Simulation summary

Formula  Space group  Functional  Incompressibility [GPa]  measured
MnCo  Pm-3m  DFT-r2SCAN  206  -
Ba2ZnO3  #44  DFT-r2SCAN  77  -
CaPoO3  #62  DFT-r2SCAN  76  -
orthorhombic Co2Si  -  DFT-r2SCAN  237  -
Sc3TaO7  Cmcm  DFT-r2SCAN  187  -
AlHf4Ta2N8  #139  DFT-r2SCAN  281  -
Si2O3  R-3c  DFT-r2SCAN  39  -
Bi3In3Se8  R-3m  r²SCAN+rVV10  52  -
VSb3O6(SO4)4  #1  r²SCAN+rVV10  46  -
Mg4ZrN4  #13  DFT-r2SCAN  123  -
Bi6Te2S  #164  r²SCAN+D4  32  -
LiHg2  #191  DFT-r2SCAN  41  -
CrHg8P15  #156  DFT-r2SCAN  28  -
Ba2Ge  Pnma  DFT-r2SCAN  24  -
MgAl2Te4  #164  DFT-r2SCAN  21  -
Ho5Pt4  #62  DFT-r2SCAN  101  -
MnCo5Pt4  #12  DFT-r2SCAN  205  -
BaSrCa4Ru8Si8  #123  DFT-r2SCAN  77  -
ScTaC2  #166  DFT-r2SCAN  244  -
Ca7H12F2  C2/m  DFT-r2SCAN  51  -
CaB5O7F3  #36  DFT-r2SCAN  49  -
Cr3SbO6  #13  r²SCAN+U  145  -
MnNi  Pnma  DFT-r2SCAN  143  -
Sr2Ni2SiP  #36  DFT-r2SCAN  74  -
Sc4Ru2ZnGa  #123  DFT-r2SCAN  120  -
KNi16Be12HgSe4  P4/mmm  DFT-r2SCAN  63  -
Sr2InTaO6  #14  DFT-r2SCAN  161  -
Zr6Co5Bi6  #25  DFT-r2SCAN  120  -
Ag8ZnAl7O16  #166  DFT-r2SCAN  170  -
CaY2Te4  #166  r²SCAN+rVV10  29  -
tetragonal InTe  I4/mcm  r²SCAN+rVV10  25  bulk modulus 28.7 GPa (high-pressure diffraction)
GdH9C6O9  #4  DFT-r2SCAN  20  -